Computed values

1. Pt3RhCu2Al6 in I4mm, +2% biaxial strain in the (001) plane: WC density of states within about 0.4 eV of the Fermi level 0.360 states/eV per atom
2. PdNi2Al in P4/mmm, at 5 GPa: DFT (r2SCAN) net moment 0.21 μB per atom
3. tetragonal Ga3 P2 Sb1 in I$\bar{4}$m2, +2.4% equibiaxial strain in (001), other strain components zero: hybrid DFT (HSE06) calculated smallest direct gap 1.065 eV [experiment: Ga3 P2 Sb1 (alloy, F-43m): band gap = 1.65 eV (film)]
4. monoclinic Br1 H1 I1 Na1 in Pm: DFT (PBEsol) (remark: doubtful) hole mass (harmonic mean over directions) 1.015 m_e